- Li₂TlCl₃, film, in (010) orientation,, about 8 Å thick (on the ordered crystal's own axes): WC computed lowest direct bandgap 3.394 eV
- rutile-type silica (101) surface, 9.0 Å film: r²SCAN computed lowest direct bandgap 4.979 eV [measured: bulk SiO2 (P42/mnm): optical gap = 8.75 eV (single crystal, 290 K, optical absorption threshold)]
- VNICl3 (space group P-1), sheet, 2 layers: HSE06+D3 computed lowest direct bandgap 2.475 eV
- CsLaTe₂ (112̄0) surface (space group R3m), 11.7 Å film: HISS computed lowest direct bandgap 2.393 eV
- LAO (010) surface (space group C2/c), 9.8 Å film: revTPSS computed lowest direct bandgap 3.083 eV [measured: bulk LaAlO3 (R-3c): band gap = 5.6 eV (single crystal, optical measurement)]
- indium(I) sulfide (101̄0) surface (space group P31m), 22.8 Å film: r²SCAN (remark: doubtful: the gap is so narrow that the bands may be crossed or inverted) computed lowest direct bandgap 0.122 eV
- BaSrCa₂Sb₂O (100) surface (space group I4mm), 9.6 Å film: HSE06 computed lowest direct bandgap 0.670 eV
- CdInPSe, film, in (112̄0) orientation,, about 8 Å thick (on the ordered crystal's own axes), with As for the outermost P: HSE06 computed lowest direct bandgap 2.072 eV
- Ca₂ZrO₄ (010) surface (space group Pbam), 19.6 Å film: LDA computed lowest direct bandgap 3.442 eV
- ordered Mg₀.₈Zn₀.₂Se (112̄0) surface (space group R3m), 4.1 Å film: HSE06 computed lowest direct bandgap 3.733 eV
- ordered Ga₀.₅In₀.₅As (110) surface (space group Pmc2₁), 3.6 Å film: PBEsol computed lowest direct bandgap 1.623 eV [measured: Ga0.5In0.5As (alloy, F-43m): band gap = 0.72 eV (polycrystal, 300 K, direct, n = 5e16 to 2.5e18 cm-3, photoconductivity)]
- Cs2LuAgF6 (space group Fm-3m), (110) surface, 6.4 Å film: r²SCAN computed lowest direct bandgap 3.697 eV
- InAlTe₃ (100) surface (space group P2₁/c), 12.4 Å film: HSE06 computed lowest direct bandgap 1.687 eV
- BaTlAs (space group P3m1): HSE06 computed lowest direct bandgap 1.415 eV, hole effective mass (harmonic mean over directions) 0.290 m_e
- half-Heusler TaIrGe: HSE12s computed lowest direct bandgap 2.491 eV
- Ba₂CaS₃ (space group Immm): HLE17 computed lowest direct bandgap 3.234 eV
- MgAl₂Se₄ (space group R3̄m), isolated sheet, 1 layer: HSE06+D3 computed lowest direct bandgap 2.316 eV, hole effective mass (harmonic mean over directions) 0.567 m_e
- Tl₂ZrBr₆, film, in (001) orientation,, about 12 Å thick (on the ordered crystal's own axes), with Cl for the outermost Br: PBEsol computed lowest direct bandgap 2.554 eV
- Cd₂HgSSe₂ (100) surface (space group I4̄m2), 8.5 Å film: HSE06 computed lowest direct bandgap 1.823 eV
- NaAcTe2 (space group R-3m): HSE06 computed lowest direct bandgap 3.011 eV
- LaH2I (space group R-3m), sheet, 2 layers: HSE06+D3 computed lowest direct bandgap 3.458 eV, hole effective mass (harmonic mean over directions) 0.932 m_e
- Cs2PbSbH (space group P21/m), (010) surface, 13.9 Å film: rMS-RPBEl (remark: doubtful: the gap is so narrow that the bands may be crossed or inverted) computed lowest direct bandgap 0.093 eV
- Pb₃Zn₂S₅ (010) surface (space group C2/m), 8.2 Å film: HSE06 computed lowest direct bandgap 2.176 eV
- ordered Ba₀.₂Ca₀.₈Te (110) surface (space group C2/m), 8.6 Å film: HSE12s computed lowest direct bandgap 2.347 eV